DFT results

Formula, Symmetry, Case, Method, Remark, Result, lab value
MgI2O6, P3, -1.6% biaxial strain in the (0001) plane, PET-OMAD-S+D3(BJ) (machine-learned potential), doubtful: it relaxed to a cell whose proportions differ from the given one's by over 8%, strain energy 2.383 meV per atom; average in-plane stress (σxx + σyy)/2 (tensile > 0) -1.726 GPa, -
Al3GaIn2N6, No. 156, at 2.5 GPa, PBE, doubtful, total (electronic + ionic) dielectric constant 10.7, -
Ga4PAs3, I-42m, -, GW (G0W0@PBE), -, calculated minimum vertical band gap 1.263 eV, "Ga4PAs3 (alloy, F-43m): band gap = 1.72 eV (film, photoluminescence)"
AlCoNiPt, No. 99, -, PBE, -, DOS near EF (about ±0.2 eV) 1.048 states/eV per atom; average vF 2.250 10⁵ m/s; spin polarization near the Fermi level -46.06 %; maximum spin magnetic moment on a single atom 1.276 Bohr magnetons; direction-averaged ωp 4.378 eV; Drude plasma frequency for light polarized in the basal plane 4.435 eV, -